Computed values

PBEsol gives MgSc2HfN4 (P2/m) a reflectance at 589 nm of 31.57 %, a refractive index at 589 nm of 3.223, a refractive index at 193 nm of 2.643 and an extinction coefficient at 193 nm of 1.772.

r²SCAN predicts that CsMgAlP2 (C2/m) has an electron effective mass of 0.46 electron masses.

r²SCAN predicts that CsTlIn2ICl3 (P1) (P1 ordering, 45% unlike pairs) has an energy relative to the Pm order of -25.74 meV/atom.

HSE06 gives BaRh2Sn (P63/mmc) ((10-10) plane strained biaxially by -3%, remaining dimensions unchanged) (remark: doubtful) a density of states within about 0.2 eV of the Fermi level of 0.295 states/eV per atom.

r²SCAN predicts that pentaniobium trisilicide (I4/mcm) (under biaxial strain of -1.2% in the (110) plane) has a strain normal to the (110) plane of 0.795 %.

SevenNet-l3i5 (machine-learned potential) gives PbTaNO2 (P4/mmm) an elastic constant C44 of 88.96 GPa, a Poisson's ratio (Hill average) of 0.281, a longitudinal speed of sound in a polycrystal of 5.607 km/s, a transverse speed of sound in a polycrystal of 3.097 km/s and an elastic Debye temperature of 430.6 K.

PET-OMat-S (machine-learned potential) predicts that Mg2PtPd3 (Cmmm) has a volume of 16 Å³ per atom.

PBEsol gives Fe3C2 (Cmcm) a lattice constant a of 2.771 Å, a lattice constant b of 8.943 Å, a lattice constant c of 6.680 Å, a density of 7.687 g/cm³ and a mean distance to the nearest neighbour of 1.908 Å.

PBEsol+DMFT predicts that YMnCuAs2 (I-4m2) (remark: not the ground state) has a largest lasting moment of a d shell in the paramagnet of 2.919 μB and a largest instantaneous moment of a d shell of 3.200 μB.

r²SCAN gives AuAl8 (I4/mmm) (+1.5% biaxial strain in the (100) plane, other dimensions held) a density of states within about 0.2 eV of the Fermi level of 0.314 states/eV per atom, an energy relative to the unstrained cell of 5.175 meV/atom and a mean in-plane stress, positive in tension of 3.316 GPa.

PBEsol predicts that GeSi10C5 (P3m1) (at 12 gigapascals) has a volume of 12 Å³ per atom.

r²SCAN predicts that Pb3Hg2S5 (I4/mmm) (remark: doubtful: the gap is so narrow that the bands may be inverted) has an electron effective mass of 0.21 electron masses.

GW (G0W0@r2SCAN) gives ordered Zr0.75Ti0.25O2 (I-42m) (under biaxial strain of +0.8% in the (001) plane) a calculated smallest direct gap of 5.340 eV.

MS-PBEl gives ZrSn3Se6Te2 (P3m1) a density of states within about 0.4 eV of the Fermi level of 0.215 states/eV per atom.

r²SCAN predicts that CoPt4Ni3Si4 (Pm) (+1.5% biaxial strain in the (001) plane) has a density of states within about 0.4 eV of the Fermi level of 0.310 states/eV per atom, an energy relative to the unstrained cell of 4.949 meV/atom and a mean in-plane stress, positive in tension of 4.160 GPa.

BEEF-vdW predicts that TiPt3Au2 (Cmmm) has a formation energy of -0.4 eV per atom.

r²SCAN predicts that Mn14CrCo (P4/mmm) has a lattice constant a of 4.923 Å, a lattice constant c of 6.918 Å, a density of 8.715 g/cm³, a mean distance to the nearest neighbour of 2.444 Å, a shortest distance from Cr to its first shell of neighbours of 2.462 Å and a longest distance from Cr to its first shell of neighbours of 2.472 Å.

MS-B86bl gives As2Se3 (C2/m) (at 3 GPa) an electron effective mass of 0.14 electron masses. Experimentally, As2Se3 (phase not stated) at ambient pressure has an electron mass of 0.36 m_e.

r²SCAN predicts that Cu3AsSe4 (I-42m) (+1.5% biaxial strain in the (110) plane) has a volume of 22 Å³ per atom.

WC predicts that MnTiVSe4 (Cm) (AFM ↑↑↓↓) has a magnetic moment of 0.0 μB per atom.

HSE06 gives ordered CuCNTe0.5Se0.5 (P3m1) a calculated smallest direct gap of 2.279 eV and a median energy of the optical transitions of 6.090 eV.

r2SCAN+rVV10 gives BaRh2P2 (I4/mmm) a calculated band gap of 0.0 eV. Measurements on it find a band gap of 0 eV (a metal, no gap).

PBEsol gives Ta3Rh (Cmcm) a density of states within about 0.2 eV of the Fermi level of 0.798 states/eV per atom.

r²SCAN predicts that ordered InP0.875Sb0.125 (P-4m2) (at the lattice parameters of In8As7Sb) has a bulk modulus of 41 GPa.

LDA predicts that URuB4 (Cmmm) (+1% strain applied along the [001] axis) has a density of states within about 0.4 eV of the Fermi level of 0.980 states/eV per atom.

BEEF-vdW gives molybdenum trioxide (Cmcm) (uniaxial [010] strain of +1%, laterally clamped) (remark: doubtful: it relaxed to a cell whose proportions differ from the given one's by over 8%) a calculated band gap of 0.1 eV. In the lab, unstrained MoO3 (α, orthorhombic, Pnma) shows an optical gap of 3.1 eV (powder, 298 K, approximate, UV-Vis diffuse reflectance).

SG4 gives WSn2 (Fddd) a volume of 20 Å³ per atom.

PET-OMat-S (machine-learned potential) gives Cu6AlGe (P4/mmm) a formation energy of -0.1 eV per atom.

r²SCAN gives BaZnCdGa2 (Imm2) a calculated band gap of 0.0 eV.

PBEsol+DMFT predicts that NbNi7 (Fm-3m) has a largest lasting moment of a d shell in the paramagnet of 0.355 μB, a largest instantaneous moment of a d shell of 1.743 μB and a mass enhancement of the quasiparticles of 1.770.

PBEsol gives CaCoSb2 (P4/nmm) (at 4 gigapascals) a density of states within about 0.2 eV of the Fermi level of 0.541 states/eV per atom, a spin polarisation near the Fermi level of 11.34 %, a largest spin moment on one atom of 0.553 μB and an orbital moment of the most magnetic element of 0.039 μB.

PBEsol predicts that CoPd5 (Cmmm) (up-up-down magnetic order) has a magnetic moment of 0.2 μB per atom.